Computed values

Q: What does r2SCAN meta-GGA give for pyrolusite (MnO₂)?
A: The shear elastic modulus is 118 GPa and the elastic modulus is 308 GPa.

Task: estimate the r2SCAN meta-GGA result for tetragonal LiMoF₅ (P4/n).
Answer: density ρ 3.47 g/cm³, E_compound − E_competing phases -1 meV per atom and cohesive energy (E_coh) 4.51 eV/atom

Q: What does r2SCAN+rVV10 with independent particles and HSE06's gap give for LiSnTeI (P4/mmm) (gap: HSE06, wavelength: 589, thickness: 500)?
A: The IPA optical dielectric constant is 24.58.

Q: What does DFT (PBE) give for spinel CdCr₂Se₄ (Fd3̄m)?
A: The density ρ is 5.52 g/cm³, the E_compound − E_competing phases is -7 meV per atom and the cohesive energy (E_coh) is 3.35 eV/atom.
In experiments on it, the density is 5.68 g/cm³ (spinel).

Task: estimate the r2SCAN meta-GGA result for tetragonal Ti₂Pd₂In (P4/mbm).
Answer: bulk modulus 146 GPa

Task: estimate the r2SCAN meta-GGA result for monoclinic VPS₃ (C2/m).
Answer: formation energy -0.79 eV/atom

Q: What does r2SCAN meta-GGA give for hexagonal BaZnGe (P6₃/mmc)?
A: The formation energy is -0.60 eV/atom.

Q: What does r2SCAN meta-GGA give for orthorhombic Ba₂TiO₄ (Cmcm)?
A: The volume per atom is 18.9 Å³ per atom.
Experimentally, Ba2TiO4 (P21/c) has a volume of 17.65 Å³/atom (diffraction).

Task: estimate the DFT (PBEsol) result for MnTe (P63/m) (remark: the magnetic order is undecided).
Answer: magnetic moment 0.00 μB per atom

Task: estimate the r2SCAN meta-GGA result for orthorhombic GdNi₃IrB (C222).
Answer: volume per atom 13.2 Å³ per atom

Task: estimate the PBEsol+DMFT at 1200 K with a fixed double counting, paramagnetic result for cubic Fe₇Pt (Im3̄m) (double counting: fixed, kelvin: 1200).
Answer: PM-state E_gap (DMFT) 0.0 eV, largest long-lived local moment along one axis in paramagnetic DMFT 2.2 μ_B and largest DMFT instantaneous on-site magnetic moment (z component) 2.57 μ_B

Task: estimate the r2SCAN meta-GGA result for rhombohedral NiMn₂FeO₆ (R3).
Answer: density ρ 5.41 g/cm³ and cohesive energy (E_coh) 4.98 eV/atom

Task: estimate the a fit to the RPA's screening (on r2SCAN's bands) result for monoclinic BaBiF₆ (C2).
Answer: screening parameter μ 1.36 Å⁻¹

Task: estimate the r2SCAN+rVV10 result for K2NiF4-type Sr₂MnO₄.
Answer: formation energy -2.85 eV/atom

Task: estimate the r2SCAN meta-GGA result for orthorhombic Ac₂MgSiO₆ (Cmc2₁).
Answer: volume per atom 14.8 Å³ per atom

Q: What does r2SCAN meta-GGA give for cubic Cu₂MnO₄ (Fd3̄m)?
A: The volume per atom is 10.1 Å³ per atom.

Task: estimate the DFT (PBE) result for monoclinic Sc₄Fe₅Co₃ (P2).
Answer: volume per atom 14.1 Å³ per atom

Q: What does r2SCAN+rVV10 give for hexagonal Pb₃TaS₂ (P6̄m2)?
A: The formation energy is -0.64 eV/atom.

Task: estimate the r2SCAN meta-GGA result for Ti2Co3Si2 (R3m).
Answer: largest atomic magnetic moment 0.92 μ_B, magnetisation μ0M 0.13 T, Fermi-level spin polarization magnitude 100 % and E(lowest non-FM order) − E(FM) 17 meV per magnetic atom

Q: What does r2SCAN meta-GGA give for KNaTa2O6 (I4/mmm)?
A: The formation energy is -2.90 eV/atom.

Q: What does r2SCAN+rVV10 give for tetragonal KSn₂Cl₅ (I4/mcm)?
A: The density ρ is 3.50 g/cm³, the E_compound − E_competing phases is -15 meV per atom and the cohesive energy (E_coh) is 3.32 eV/atom.

Task: estimate the DFT (PBE) result for hexagonal HfIrSn (P6̄2c).
Answer: magnetic moment 0.00 μB per atom

Task: estimate the r2SCAN meta-GGA result for tetragonal PtZnGa (P4/nmm).
Answer: formation energy -0.53 eV/atom

Q: What does HSE06 hybrid DFT give for orthorhombic NiCoFeO₄ (Imma)?
A: The calculated lowest direct bandgap is 1.47 eV, the density ρ is 5.53 g/cm³ and the E_compound − E_competing phases is 41 meV per atom.

Task: estimate the DFT (PBE) result for monoclinic K₂CaVCl₆ (P2₁/c).
Answer: volume per atom 26.8 Å³ per atom

Q: What does HSE06 hybrid DFT give for rhombohedral LiAsO₃ (R3c) (treated as non-magnetic)?
A: The calculated lowest direct bandgap is 3.63 eV and the density ρ is 5.13 g/cm³.
Measurements on LiAsO3 (C2/c) find a density of 3.66 g/cm³ (single crystal, pycnometry).

Q: What does r2SCAN meta-GGA give for monoclinic CuCo₃PtCrS₈ (Cm)?
A: The largest atomic magnetic moment is 2.59 μ_B, the magnetisation μ0M is 0.00 T and the E(lowest non-FM order) − E(FM) is -44 meV per magnetic atom.

Q: What does r2SCAN+rVV10 give for orthorhombic CsSi₂O₃N (Imma)?
A: The shear elastic modulus is 44 GPa and the elastic modulus is 112 GPa.

Task: estimate the r2SCAN meta-GGA result for KVH3 (P63/mmc).
Answer: formation energy -0.34 eV/atom

Task: estimate the HSE06 hybrid DFT result for triclinic Mn₃O₅ (P1̄).
Answer: Eg (HSE06) 2.73 eV

Q: What does DFT (PBE) give for A15 Zr₃Sn (Pm3̄n)?
A: The formation energy is -0.36 eV/atom.

Task: estimate the r2SCAN meta-GGA result for monoclinic Sr₂As₂O₂Se₃ (C2).
Answer: volume per atom 23.3 Å³ per atom